KHgSb (space group P63/mmc), -3% uniaxial strain along [1-100]
functional: PBEsol
strain energy per atom: 4.818 meV atom⁻¹
uniaxial stress σ (positive in tension): -1.574 GPa

hcp Zn (space group P63/mmc), +1% uniaxial strain along [0001]
functional: PBE+D3(BJ)
volume per atom: 15 Å³/atom
observed: unstrained Zn (P63/mmc): volume 15.21 Å³/atom (diffraction)

Sc3FeBC3 (space group #8)
functional: SevenNet-0 (machine-learned potential)
Hill-averaged shear modulus GH: 53.19 GPa
Hill Young's modulus EH: 143.1 GPa

Zn2SO4 (space group #13), -1.5% (001) biaxial strain
functional: LDA
remark: doubtful
effective mass of electrons: 0.40 m_e

Ag2ClI (space group #99)
functional: MACE-MPA-0+D3(BJ) (machine-learned potential)
softest optical mode frequency at q = 0 (negative if unstable): -28.10 cm-1

manganese silicon nitride (space group #8), ε_[001] = -1.5%, uniaxial
functional: PBE
net magnetization: 0.0 μ_B/atom

HfZrC2O8 (space group #119), at 1.5 gigapascals
functional: PBEsol
volume per atom: 9 Å³/atom

Hg3ZnSe4 (space group #156)
functional: PBE
remark: doubtful: it includes the strain energy of another functional's geometry
ΔHf: -0.3 eV per atom

GST (space group #8)
functional: r²SCAN
volume per atom: 32 Å³/atom

Pb2HfTiO6 (space group P4mm), at 10 GPa
functional: revTPSS
theoretical lowest direct band-gap energy E_dir: 1.896 eV

TaNbC2 (space group #187), at 10 gigapascals
functional: PBE
theoretical band-gap energy: 0.0 eV

Cu3Si4O12 (space group #204)
functional: SevenNet-l3i5 (machine-learned potential)
longitudinal sound speed in the polycrystalline material: 8.986 km s⁻¹
aggregate shear-wave velocity VS: 5.239 km s⁻¹
ΘD (elastic): 846.6 K

SrCaPb2O6 (space group #123)
functional: PBE
density ρ: 6.819 g/cm3
mean nearest-neighbour distance: 2.309 Å
unit-cell parameter a: 6.035 Å
lattice parameter c: 4.266 Å
⟨d⟩ from the Pb site to its 6 NNs: 2.134 Å

Sr4Fe3F14 (space group #189)
functional: PBE+U
net magnetization: 0.6 μ_B/atom

Ag6SnBi (space group #25)
functional: PBE
density ρ: 9.983 g/cm3
mean nearest-neighbour distance: 2.974 Å
unit-cell parameter a: 4.854 Å
cell parameter along the b axis: 6.183 Å
lattice parameter c: 5.404 Å
⟨d⟩ from the Sn site to its 12 NNs: 3.052 Å

Cd8S4Te3Se (space group #156)
functional: HSE06@PBE
theoretical band-gap energy: 0.9 eV